DFT results

* tetragonal TaNi<sub>2</sub>Ru intermetallic (P4/mmm), (111) surface plane: r2SCAN meta-GGA work function 4.95 eV
* hexagonal lanthanum scandium oxide LaScO<sub>3</sub> (P6<sub>3</sub>/mmc): HSE06 hybrid DFT volume per atom 15.0 A^3/atom; vs experiment: LaScO3 (Pnma): volume = 13.31 Å³/atom (diffraction)
* monoclinic magnesium tungsten oxide MgWO<sub>4</sub> (C2/m): r2SCAN meta-GGA calculated density 5.62 g/cm³, signed distance to the hull of all other phases (positive above) 49 meV atom⁻¹, E<sub>coh</sub> 6.10 eV atom⁻¹; vs experiment: MgWO4 (monoclinic, P2/c): density = 6.8 g/cm³
* SnB3O6 (Pa-3): r2SCAN meta-GGA volume per atom 14.6 A^3/atom
* monoclinic LiB<sub>4</sub>N<sub>4</sub> (401) surface (C2/m): r2SCAN+rVV10 specific surface energy 0.37 J m⁻²
* Zr2(CN2)N2 (Immm): r2SCAN meta-GGA calculated direct gap E<sub>g</sub>^dir 2.26 eV
* KIn6SbAs4Te2 (P-4m2): r2SCAN meta-GGA magnetization M 0.00 μB/atom
* ZnSiO3 (Cmme): HSE06 hybrid DFT formation energy -2.37 eV atom⁻¹; vs experiment: ZnSiO3 (phase not stated): formation enthalpy = -1262 kJ/mol, or -2.616 eV/atom
* cubic Ca<sub>3</sub>Ga intermetallic (Pm-3m): r2SCAN meta-GGA largest local moment 0.27 μB, saturation magnetic polarisation J<sub>s</sub> 0.08 T, absolute spin polarisation at the Fermi level 47 %, energy gain of the FM state over the most stable alternative spin configuration 20 meV per magnetic atom
* rhombohedral hafnium gallium lead carbide Hf<sub>6</sub>Ga<sub>2</sub>Pb<sub>3</sub>C<sub>3</sub> (R-3m): r2SCAN meta-GGA magnetization M 0.00 μB/atom
* orthorhombic cadmium beryllium sulfide CdBeS<sub>2</sub> (Pca2<sub>1</sub>): r2SCAN+rVV10 magnetization M 0.00 μB/atom
* monoclinic scandium titanium nitride Sc<sub>3</sub>Ti<sub>3</sub>N<sub>5</sub> (P2<sub>1</sub>/m): r2SCAN meta-GGA magnetization M 0.00 μB/atom
* monoclinic CsHg<sub>2</sub>AuSi<sub>2</sub>Te<sub>6</sub> (010) surface (P2/c): r2SCAN+rVV10 ionization potential 5.25 eV
* rhombohedral Hg<sub>2</sub>In<sub>8</sub>SnSe<sub>3</sub>S<sub>13</sub> (R3m): HSE06 hybrid DFT calculated bandgap 1.09 eV
* monoclinic tantalum antimonide TaSb<sub>2</sub> (C2/m): r2SCAN meta-GGA formation energy -0.18 eV atom⁻¹
* orthorhombic Ag<sub>2</sub>IF (Cmce): r2SCAN+rVV10 volume per atom 20.8 A^3/atom